Calculated properties

At the PBE+D3(BJ) level, Mo2 O11 Ta2 in R$\bar{3}$m (uniaxial strain ε = +1.5% along [11$\bar{2}$0]) shows a calculated electronic band gap of 2.60 eV.
According to PBEsol, Cd4 Hg2 S5 Se1 in P3m1 (+1.5% isotropic strain within the (11$\bar{2}$0) plane) has a cell volume per atom of 25.8 Å^3/atom.
At the WC level, Ca1 Mn1 O2 S1 in P4/mmm (at p = 6 GPa) shows an electronic density of states near the Fermi level (within about 0.4 eV) of 0.266 states/eV per atom and a largest atomic spin magnetic moment of 1.996 μB.
According to PBE, hexagonal close-packed K has a volumetric mass density of 0.880 g/cm^3, a mean nearest-neighbour distance of 4.668 angstrom, an a-axis lattice constant of 4.668 angstrom, a cell parameter along the c axis of 7.815 angstrom and a shortest interatomic distance involving K of 4.668 angstrom. In the lab, K (Im-3m) shows a density of 862 kg/m³ (293 K).
At the PBEsol level, Cd4 Mg1 O5 in Cm (uniaxial strain ε = -1% along [010]) (remark: doubtful: the gap is so narrow that the bands may be crossed or inverted) shows a calculated direct band gap of 0.076 eV.
According to PBEsol, rutile WO$_2$ in P4$_2$/mnm has an electronic density of states near the Fermi level (within about 0.2 eV) of 0.253 states/eV per atom.
At the revPBE+D3(BJ)-ATM level, h-ScN (remark: doubtful) shows a relative permittivity ε$_r$ (electronic contribution, averaged over directions) of 7.832 and a directionally averaged long-wavelength refractive index of 2.799. As measured, ScN (Fm-3m) has an electronic permittivity of 8.3 (film, spectroscopic ellipsometry) and a refractive index of 2.46.
According to revPBE, Pt1 Si1 Ti1 in F222 has an E$_f$ of -0.58 eV/atom.
At the r2SCAN level, GaAlN2 in Pmc21 shows a harmonic mean of the directional hole effective masses of 0.631 m₀.
According to PBE, Al1 Ga3 O6 in R3 (+3% isotropic strain within the (0001) plane) has a strain perpendicular to the (0001) plane of -1.838 %.
According to PBEsol, Ge1 Si1 Sn2 in Pm (uniaxial strain ε = -3% along [001]) has a strain energy of 8.539 meV/atom and a σ (uniaxial, tension positive) of -3.215 GPa.
According to CHGNet 0.3.0 (machine-learned potential), Si8 Ti3 V1 in C222 (+1% isotropic strain within the (001) plane) has a strain energy of 1.411 meV/atom and a mean in-plane normal stress in the tension-positive convention of 1.565 GPa.
At the MACE-MPA-0 (machine-learned potential) level, Hf1 O8 Zr3 in I$\bar{4}$2m shows a cell volume per atom of 11.7 Å^3/atom.
According to PBE, cubic perovskite NaTaO$_3$ (remark: without LO-TO splitting) has an ω$_{max}$(Γ) of 566 cm⁻¹.
According to r2SCAN, wurtzite AlSb has a min. optical phonon freq. at Γ (imag. as negative) of 50.48 cm⁻¹.
According to PBEsol, Ag1 Ba1 Co1 In2 in I4mm has an electronic density of states near the Fermi level (within about 0.2 eV) of 0.915 states/eV per atom and a spin polarization near the Fermi level of -18.79 %.
According to HSE06, Au1 Cl1 in P6$_3$/mmc has a calculated direct band gap of 0.814 eV.
According to PBE, Nb1 S5 Ta1 in Amm2 (at p = 3 GPa) has a cell volume per atom of 23.8 Å^3/atom.
According to PBE, O5 Ta1 V1 in I4mm has a calculated electronic band gap of 0.17 eV.
According to MACE-MPA-0 (machine-learned potential), δ-NbH$_2$ has a polycrystalline shear modulus in the Voigt-Reuss-Hill approximation of 57.44 GPa, a Hill Young's modulus E$_H$ of 159.1 GPa, an elastic constant C$_{11}$ of 301.7 GPa, an elastic constant C$_{12}$ of 195.7 GPa, an elastic constant C$_{44}$ of 60.60 GPa and a Poisson's ratio (Hill) of 0.385.
At the r2SCAN level, YSi2NbO8 in I-4m2 (remark: doubtful: it includes the strain energy of another functional's geometry) shows an E$_f$ of -3.16 eV/atom.
According to rev-vdW-DF2, Pb2 S1 Se1 in Amm2 has a harmonic mean of the directional hole effective masses of 0.215 m₀.
According to PBE, rocksalt CdTe has a polycrystalline longitudinal sound velocity of 3.244 km s⁻¹, a transverse acoustic velocity v$_T$ in polycrystalline form of 1.677 km s⁻¹ and a Debye temperature from elastic wave velocities of 182.6 K. As measured, CdTe (phase not stated) has a Debye temperature of 158 K (low-temperature limit). As measured, CdTe (zincblende, F-43m) has a longitudinal speed of sound of 3.4 km/s (300 K) and a transverse speed of sound of 1.7 km/s (300 K).
At the PBEsol+D3(BJ) level, Bi1 Br1 Cu1 Mg1 in P4/mmm shows an electronic density of states near the Fermi level (within about 0.2 eV) of 0.552 states/eV per atom and an avg. Fermi velocity v$_F$ of 4.788 10⁵ m/s.
According to SevenNet-0 (machine-learned potential), CaCu5-type LaCu$_5$ in P6/mmm has a cell volume per atom of 15.8 Å^3/atom.
At the PBEsol level, Co2 Ir1 Si4 Ti1 in Pm (at p = 12 GPa) shows an a-axis lattice constant of 5.014 angstrom, a lattice constant b of 3.631 angstrom, a cell parameter along the c axis of 5.603 angstrom, a volumetric mass density of 8.330 g/cm^3, a mean nearest-neighbour distance of 2.372 angstrom and a minimum first-shell coordination distance d$_{min}$ of Ti of 2.454 angstrom.
At the HSE06 level, a free-standing 2D crystal of Mo1 S4 W1 (ΔL/L$_0$ = +3% along the in-plane direction orthogonal to a shortest lattice vector, other dimensions clamped) shows a calculated electronic band gap of 2.13 eV.
According to PET-OMat-S (machine-learned potential), wurtzite GaSb in P63mc (+1% biaxial strain in the (10-10) plane) has a cell volume per atom of 30.5 Å^3/atom.
At the WC level, Al2 C1 N1 Ti4 in P$\bar{3}$m1 shows an electronic density of states near the Fermi level (within about 0.2 eV) of 0.449 states/eV per atom.
At the PBEsol level, Au1 Gd1 Sn1 in F$\bar{4}$3m (lattice fixed to that of ScAuSn) shows a polycrystalline shear modulus in the Voigt-Reuss-Hill approximation of 54.68 GPa, a Hill Young's modulus E$_H$ of 146.4 GPa, an elastic constant C$_{11}$ of 223.4 GPa, an elastic constant C$_{12}$ of 114.9 GPa, an elastic constant C$_{44}$ of 54.96 GPa and a largest atomic spin magnetic moment of 6.806 μB.
At the PBEsol level, TaNbCN in P3m1 (+2.4% uniaxial strain along [0001], other dimensions held) shows a calculated electronic band gap of 0.00 eV.
At the PBEsol level, InBAsSb in R3m shows a volumetric mass density of 6.458 g/cm^3, a mean nearest-neighbour distance of 2.293 angstrom, an a-axis lattice constant of 3.315 angstrom, a cell parameter along the c axis of 26.13 angstrom and an average distance from the B site to its 4 nearest neighbors of 2.098 angstrom.